Computed values

DFT (r2SCAN) predicts that HfMoC₂(11-28) surface in P6₃/mmc, #194 has a work function of 3.69 eV.
DFT-PBEsol gives ZrTaN in P4/nmm, #129 a shear modulus of elasticity of 102 GPa and a Young's modulus (Y) of 267 GPa.
r2SCANh gives MgTe₂O₅ in Pbcn, #60 a ΔHf of -1.59 eV per atom.
r2SCAN+rVV10 gives the (001) surface of HgSn3SbAs in P21/m a work function of 4.22 eV.
RPBE gives D03 triiron aluminide (compare: structure) a V0 (RPBE) of 12.21 Å^3/atom, a RPBE formation energy of -0.179 eV per atom and a largest atomic magnetic moment calculated with the RPBE functional of 2.45 μ_B. In experiments on it, the formation enthalpy is -78 kJ/mol (assessed experimental data).
r2SCAN+U predicts that MgNi₂O₄ in I4₁/amd, #141 has a maximum magnetic moment on an individual atom of 0.98 μ_B, a μ_0M_s of 0.33 T and an energy of the lowest non-ferromagnetic order relative to the ferromagnetic state of 4 meV per magnetic atom.
phonons at Γ and the response to a field (r2SCAN) gives Li₂GeSe₃ in Cmc2₁, #36 a static permittivity entered in the AMSET transport calculation of 7.7 and an effective polar phonon energy of 39 meV.
DFT (r2SCAN) gives Ta₂GaSb₃ in P-4m2, #115 a total magnetic moment per atom of 0.00 Bohr magnetons per atom.
r2SCAN, from the elastic constants gives orthorhombic MgSiN2 in Pna21 a polycrystalline P-wave velocity VP of 10.36 km/s, a polycrystalline shear wave velocity vs of 6.01 km/s and a Debye temperature (TD) derived from the elastic tensor of 901 K. When it is measured, the longitudinal speed of sound is 10.33 km/s (polycrystal), the transverse speed of sound is 5.99 km/s (polycrystal) and the Debye temperature is 900 K (polycrystal, from elastic constants).
DFT (r2SCAN) gives roquesite (copper indium sulfide) a computed lowest direct bandgap of 0.36 eV. Experimentally, CuInS2 (I-42d) has a band gap of 1.55 eV (chalcopyrite, single crystal, optical absorption).
DFT (r2SCAN) gives InWO₄ in P2/c, #13 a mass per unit volume of 8.33 g cm⁻³, a formation energy with respect to competing phases of 73 meV per atom, an E_coh per atom of 5.63 eV per atom and a D(EF) of 0.26 per eV per atom.
DFT (r2SCAN) predicts that Ti₂GaSi₃(001) surface in C2, #5 has an E_surf of 1.66 J m-2.
AMSET without the carriers' screening of phonons (r2SCAN's bands fitted to HSE06's, with spin-orbit coupling) predicts that Hg3SeF4 in Cc has an electron mobility at 900 K (AMSET) of 7 cm²/Vs, a maximum n-type power factor at 900 K (AMSET) of 2.4 μW/(cm K²), a S (AMSET, ne = 10¹⁹ cm⁻³, T = 900 K) of -329 uV/K, a maximum figure of merit zT under electron doping at 900 K using an assumed lattice thermal conductivity of 0.18, an electron drift mobility along the second-best axis at T = 900 K from AMSET of 6 cm²/Vs and an electron POP scattering rate at 900 K (undoped crystal) of 575.2 per ps.
DFT (r2SCAN) gives Pt2Ge3 in Pnma a mass per unit volume of 11.48 g cm⁻³, a formation energy with respect to competing phases of -26 meV per atom, an E_coh per atom of 5.01 eV per atom and a D(EF) of 0.21 per eV per atom.
DFT (r2SCAN) gives CdSc₂O₄ in Fd-3m, #227 an εs of 15.3.
hybrid DFT (HSE06) predicts that LaAsO₃ in P2₁/m, #11 has a total magnetic moment per atom of 0.00 Bohr magnetons per atom.
hybrid DFT (HSE06) predicts that YTiNbO₆ in P2₁/c, #14 has a volume per atom of 11.7 Å^3/atom.
HSE06, on the structure from r2SCAN predicts that Gd₃YO₆ in Ia-3, #206 has a high-frequency dielectric constant ε∞ of 3.68.
Meep, on r2SCAN with the gap of HSE06 gives α-strontium phosphate a metalens zone efficiency at 365 nm of 31.1 %.
ensemble Monte Carlo (on r2SCAN's valleys corrected by HSE06) predicts that CuPt-ordered InGaP₂ in R3m, #160 has a relative decrease in electron velocity between the peak-velocity field and twice that field of 27 %, an electron vd,max of 2.22 10⁷ cm/s, a field E at which electron vd reaches 90% of v_max of 11 kV/cm, a longitudinal electron mobility (∥ E, Monte Carlo) of 3900 cm²/Vs, a field Ep at the maximum of the electron velocity-field characteristic of 16 kV/cm and an average energy per electron in an electric field of 100 kV/cm of 0.704 eV.
DFT (r2SCAN) gives SnGeO4 in Cmmm a computed band gap Eg of 1.83 eV.
DFT (r2SCAN) gives LaMoGe3 in P63/mmc a total magnetic moment per atom of 0.00 Bohr magnetons per atom.
r2SCAN+U gives CaTiV(PO4)3 in R3c a ΔHf of -2.86 eV per atom.
DFT (r2SCAN) gives LiBaBO3 in P21/c a ΔHf of -2.83 eV per atom.
Boltzmann equation in PET-OMat, on a structure that the potential relaxed and DFT didn't predicts that Sr₂Co(SeO₃)₃ in P-1, #2 (temperature: 300) has a mean ratio of phonon linewidth to phonon frequency at 300 K from the Boltzmann equation with MLIP force constants of 6.18 %, a coherence fraction κC/κL at 300 K (MLIP, BTE) of 42.34 %, a relative weight of the four-phonon channel in the scattering of phonons that carry heat, from MLIP-based Boltzmann transport at 300 K of 20.7 % and a thermal-conductivity-weighted median phonon mean free path at 300 K from the BTE with a machine-learning interatomic potential of 8.3 nm.
r2SCAN+rVV10 predicts that Nd₄AsTe₃ in Cmmm, #65 has a compression modulus of 66 GPa.
r2SCAN+rVV10, from the optical spectrum predicts that SrNi₂Si in Pmmn, #59 has a plasma frequency ωp of the free electrons of 4.07 eV.
hybrid DFT (HSE06) predicts that In₂SiO₅ in Pnnm, #58 has a volume per atom of 14.3 Å^3/atom.
DFT (r2SCAN) predicts that the (100) surface of chalcopyrite CdGeP2 in I-42d has an E_surf of 0.82 J m-2.
DFT (r2SCAN) predicts that GaOsO₄ in I4₁md, #109 has a ΔHf of -1.50 eV per atom.
hybrid DFT (HSE06) predicts that ScAsS in Pnma, #62 has a computed band gap Eg of 0.47 eV.
r2SCAN+U gives Rb₂NaVOF₅ in I4mm, #107 a compression modulus of 48 GPa.